Lattice constant a: theory against experiment

YTiGe (I4/mmm): calculated: DFT (r2SCAN) 4.057 Å | expt.: 4.049 Å (diffraction)
GdRh4B4 (P42/nmc): calculated: PBE+U 5.341 Å | expt.: 5.309 Å (CeCo4B4 type)
half-Heusler VRuSb (F-43m): calculated: DFT (PBE) 6.037 Å; DFT (PBEsol) 5.973 Å; DFT (r2SCAN) 6.007 Å | expt.: 6.065 Å (experimental value quoted from Evers et al.)
cubic RuSe2: calculated: DFT (r2SCAN) 5.971 Å; DFT (PBEsol) 5.919 Å; PBE0 5.935 Å; AM05 5.91 Å; vdW-DF3-opt2 5.97 Å; r2SCAN+D3 5.943 Å; DFT (PBE) 5.999 Å; BLYP 6.132 Å | expt.: 5.934 Å (powder, 298.15 K, X-ray diffraction); 5.93 Å (C2 (pyrite type), diffraction)
L12 ThRh3: calculated: rev-vdW-DF2 4.106 Å; DFT-LDA 4.039 Å; revPBE 4.146 Å; PBE0 4.088 Å; DFT (PBEsol) 4.068 Å; hybrid DFT (HSE06) 4.079 Å; r2SCAN0 4.077 Å; DFT (r2SCAN) 4.103 Å | expt.: 4.11 Å (AuCu3 type, polycrystal, 298 K, about 2% off stoichiometry, Rh-poor, X-ray powder diffraction); 4.146 Å (diffraction); 4.139 Å (Cu3Au type)
YCo2Si2 (I4/mmm): calculated: DFT (PBE) 3.877 Å; DFT (PBEsol) 3.833 Å; DFT (r2SCAN) 3.852 Å | expt.: 3.888 Å (powder, X-ray diffraction)
MgBi2O6 (P42/mnm): calculated: hybrid DFT (HSE06) 4.831 Å; DFT (PBEsol) 4.852 Å; DFT (r2SCAN) 4.843 Å | expt.: 4.826 Å (trirutile, X-ray diffraction)
anti-CdCl2-type Y2C: calculated: DFT-LDA 3.524 Å; hybrid DFT (HSE06) 3.611 Å; DFT (PBEsol) 3.565 Å; DFT (PBE) 3.6 Å; r2SCAN+D4 3.611 Å; PBE0 3.631 Å; r2SCANh 3.619 Å; DFT (r2SCAN) 3.619 Å | expt.: 3.617 Å (anti-CdCl2 type); 3.625 Å (diffraction); 3.616 Å
Zn4P6N12S (I-43m): calculated: DFT (r2SCAN) 8.168 Å; hybrid DFT (HSE06) 8.179 Å | expt.: 8.204 Å (cubic); 8.227 Å (cubic)
ThNi2Ge2 (I4/mmm): calculated: DFT (r2SCAN) 4.163 Å | expt.: 4.161 Å (X-ray powder diffraction)
cubic HfV2O7 (Pa-3): calculated: DFT (r2SCAN) 8.873 Å; DFT (PBEsol) 8.868 Å; hybrid DFT (HSE06) 8.865 Å | expt.: 8.753 Å (diffraction)
L12 VIr3: calculated: DFT (r2SCAN) 3.809 Å; DFT (PBEsol) 3.795 Å | expt.: 3.812 Å (L1_2); 3.81 Å (diffraction)